DFT results

[AM05] monoclinic Ge5Si3 [#8], -2% uniaxial strain along [010]: energy relative to the unstrained cell = 4.071 meV/atom, uniaxial stress, positive in tension = -2.980 GPa
[r2SCAN] hexagonal manganese(II) telluride [#194], +2% biaxial strain in the (11-20) plane: net magnetic moment = 0.0 μB per atom
[PW91] hexagonal iron palladium [#187]: density of states within about 0.2 eV of the Fermi level = 1.009 states/eV per atom, mean Fermi velocity = 3.196 10⁵ m/s, spin polarisation near the Fermi level = -72.92 %, largest spin moment on one atom = 2.958 μB [experimental value: FePd (P4/mmm): ordered moment 2.9 μB (for Fe, neutron diffraction)]
[PBEsol] cubic BaSnO3 [Pm-3m], +1.2% biaxial strain in the (110) plane: energy relative to the unstrained cell = 3.568 meV/atom, mean in-plane stress, positive in tension = 3.545 GPa
[PBEsol] triclinic InAl2GaAs3Sb [#1]: formation energy = -0.3 eV per atom
[Stillinger-Weber (force field)] rhombohedral HgZnSeTe [#160]: bulk modulus = 55 GPa
[PBEsol] monoclinic K2Sn2Se5 [#15], +1% biaxial strain in the (010) plane: mean electron effective mass = 0.21 electron masses
[HSE06@PBE] hexagonal silicon dioxide [#180], -3.6% uniaxial strain along [1-100]: computed smallest direct gap = 7.542 eV [experimental value: unstrained SiO2 (P42/mnm): optical gap 8.75 eV (single crystal, 290 K, optical absorption threshold)]
[r2SCAN] MoCrO4 [Cmm2]: computed band gap = 0.0 eV
[PBE] orthorhombic NbWO4 [#65]: formation energy = -2.2 eV per atom
[BLYP] bismuth telluride iodide, two-dimensional crystal (remark: doubtful): electron affinity = 4.4 eV
[LDA] SnGe2O6 [C2], -2% biaxial strain in the (010) plane (remark: doubtful: it relaxed to a cell whose proportions differ from the given one's by over 8%): volume = 13 Å³ per atom
[PBE] cubic Al3InN4 [#215], at 4.5 GPa: lowest optical phonon at the zone centre (negative if imaginary) = 192.9 cm⁻¹
[PBEsol] tetragonal LiBiHf2O6 [#121], at 16 GPa: mean electron effective mass = 0.42 electron masses
[PBE] Mg4NiZnGe2 [P-3m1]: formation energy = -0.1 eV per atom
[PBEsol] rutile ruthenium(IV) oxide, at 4.5 GPa: volume = 10 Å³ per atom [experimental value: RuO2 (P42/mnm) at ambient pressure: volume 10.45 Å³/atom (diffraction)]
[r2SCAN] monoclinic ScInGa2O6 [#8]: computed band gap = 2.5 eV
[PBEsol] NbWSe4, two-dimensional crystal: work function = 5.4 eV
[SevenNet-l3i5 (machine-learned potential)] tetragonal Re3Mn3In2C2 [#99] (remark: not the ground state): formation energy = 0.3 eV per atom
[rVV10] monoclinic Hg3S2Te [#5], +1.2% biaxial strain in the (100) plane: computed smallest direct gap = 0.543 eV
[rVV10] trigonal Ge2Al2Te5 [#164]: formation energy = -0.2 eV per atom
[PBE] RbCdF3 [Pm-3m], -1.5% biaxial strain in the (110) plane: volume = 18 Å³ per atom
[MACE-MPA-0 (machine-learned potential)] RbOs2C6 [Fd-3m]: formation energy = 1.7 eV per atom
[PBEsol] tetragonal bismuth niobate [#115]: computed smallest direct gap = 0.986 eV [experimental value: BiNbO4 (P-1): optical gap 3.36 eV (at an unstated temperature, by diffuse reflectance, on a polycrystal)]